Simulation summary

DFT (PBEsol) predicts that Nb3Zn2 in I4/mmm (remark: without LO-TO splitting) has an ω_max(Γ) of 237 cm-1.
SCAN gives GaAlB2N4 in Amm2 (-2.25% biaxial strain in the (001) plane) a calculated band-gap energy of 3.5 eV.
hybrid DFT (HSE06) predicts that CuPdHf4 in P4/mmm has a V/N of 19 Å3/atom.
DFT (PBEsol) gives Hf2GaN in R-3m (remark: without LO-TO splitting) an ω_max(Γ) of 544 cm-1.
DFT (PBEsol) gives Cs3Fr3H2Br4 in C2/m (remark: without LO-TO splitting) an ω_max(Γ) of 524 cm-1.
DFT (r2SCAN) predicts that Ga7Au in Fm-3m has a formation energy from the elements of 0.1 eV/atom.
r2SCAN+D3(BJ) predicts that Mo3S2Se3Te in Cm has a unit-cell parameter a of 17.08 Å, a lattice constant b of 3.297 Å, a unit-cell parameter c of 6.790 Å, a calculated density of 6.475 g/cm^3, a mean distance to the closest neighbouring atom of 2.478 Å and a conventional unit cell angle β of 106.1 °.
In experiments on ScAuSn (F-43m) at ambient pressure, the volume is 22.04 Å³/atom (diffraction). AM05 gives half-Heusler ScAuSn in F-43m (at 2 GPa) a V/N of 22 Å3/atom.
PET-MAD-S 1.6+D3(BJ) (machine-learned potential) predicts that NaICl6 in R-3 has a V/N of 27 Å3/atom.
SG4 predicts that Sc2PbSnO6 in R3 (+1% biaxial strain in the (0001) plane) has a calculated lowest direct bandgap of 2.214 eV.
r2SCAN+rVV10 gives Pt2VS3Se3 in P3m1 a formation energy from the elements of -0.6 eV/atom.
hybrid DFT (HSE06) predicts that HfPdAgGa in F-43m has a formation energy from the elements of -0.5 eV/atom.
DFT (PBEsol) gives BiMn2 in P4/nmm (remark: not the ground state) a lowest Γ-point phonon frequency excluding acoustic modes (imaginary reported as negative) of 72.43 cm-1.
DFT (PBEsol) gives Ga3Co4Ge in P4/mmm (uniaxially strained by +1% along [110]) a lowest Γ-point phonon frequency excluding acoustic modes (imaginary reported as negative) of 72.00 cm-1.
hybrid DFT (HSE06) predicts that Al2InScN4 in P-4m2 (at a pressure of 7.5 GPa) has a calculated lowest direct bandgap of 3.471 eV.
HSE06+BSE gives LaCdRbF6 in P312 (remark: doubtful) a lowest direct exciton binding energy of 1.946 eV, a lowest dipole-allowed exciton energy of 5.206 eV and a refractive index at λ = 589 nm from the Bethe–Salpeter equation of 1.498.
DFT (PBEsol) predicts that Zn3HgS2Te2 in P3m1 has a shear modulus (VRH average) of 20.19 GPa, a Young's modulus (Voigt–Reuss–Hill average) of 53.93 GPa, an elastic stiffness c11 of 79.31 GPa, an elastic stiffness c12 of 40.61 GPa, an elastic stiffness c13 of 36.10 GPa and an elastic stiffness c33 of 112.0 GPa.
TASK gives CdMgBaSb2 in F222 a calculated band-gap energy of 1.0 eV.
DFT (r2SCAN) predicts that InAl7As5Bi3 in R3m has a formation energy from the elements of -0.3 eV/atom.
DFT-LDA predicts that AgMnSc2C in P4/mmm has a calculated band-gap energy of 0.0 eV.
DFT (r2SCAN) predicts that L12 GaFe3 ((001) biaxial strain, ε = -2%) has a lowest Γ-point phonon frequency excluding acoustic modes (imaginary reported as negative) of 195.1 cm-1.
DFT-LDA gives Mo3S4SeTe in Cm (at 4 GPa) a calculated lowest direct bandgap of 1.188 eV.
rVV10 gives Bi2Se2IBr in Pm (uniaxially strained by +2.4% along [001]) a lowest Γ-point phonon frequency excluding acoustic modes (imaginary reported as negative) of 37.11 cm-1.
DFT (PBEsol) predicts that Ge3Si2C in P3m1 has a formation energy from the elements of 0.3 eV/atom.